| Compound | Symmetry | Case | measured | Theory | Remark | Result |
|---|---|---|---|---|---|---|
| Fe3Al | Fm-3m | (110) surface, 4.0 Å film | - | DFT-PBEsol | - | surface energy γ 2.43 J m⁻² |
| marcasite-type FeP2 | - | - | band gap = 0.4 eV (C18) | DFT-PBE | - | computed widest gap in the density of states around EF 0.414 eV; computed E_LUMO − E_HOMO 0.414 eV |
| MoSSe | #186 | atomically thin sheet, 1-layer | - | r2SCAN+rVV10 | - | electron effective mass m* 0.53 m_0 |
| epsilon-Au3In | - | (100) surface plane, film 7.0 angstroms in thickness | - | DFT (LDA) | - | mean distance to the closest neighbouring atom 2.895 Å; geometric slab thickness excluding atomic radii 4.981 Å; closest atom–atom distance 2.869 Å |
| Ge5SiC2 | P3m1 | (11-20) surface, 3.6 Å film | - | DFT-PBEsol | - | IP 4.67 eV |
| SnO (tin oxide) | #31 | atomically thin sheet, 1-layer | - | PBE+D3 | - | energy of cleavage 0.37 J m⁻² |
| Si2CN4 | #41 | (100) surface plane, film 13.8 angstroms in thickness | - | PBE0@PBE | - | CBM depth below vacuum 1.98 eV |
| PdAuSn8 intermetallic | #21 | - | - | DFT-r2SCAN | - | heat of formation -0.06 eV atom⁻¹ |
| Al2GaPAs2 | #1 | - | - | PBE+D3 | doubtful: it includes the strain energy of another functional's geometry | mixing energy relative to Ga3PAs2 and Al3PAs2 in the P3m1 structure 2.374 meV/atom |
| Cs2SiF6 | Fm-3m | (110) surface, 12.5 Å film | - | r2SCAN+rVV10 | - | CBM depth below vacuum 0.77 eV |
| ZrGeTe4 | Cmc21 | - | a = 3.986, b = 15.95, c = 11.021 Å (orthorhombic layered, single crystal XRD, on the paper's own axes) | PBE+D3(BJ) | - | length of lattice vector a 3.973 Å; unit-cell parameter b 15.66 Å; lattice constant c 10.93 Å; volumetric mass density 6.588 g/cc; mean distance to the closest neighbouring atom 2.744 Å; average layer-to-layer distance 7.829 Å |
| Ti2GeSi3 | #5 | (100) surface plane, film 8.4 angstroms in thickness | - | DFT (LDA) | doubtful: it includes the strain energy of another functional's geometry | surface energy γ 2.01 J m⁻² |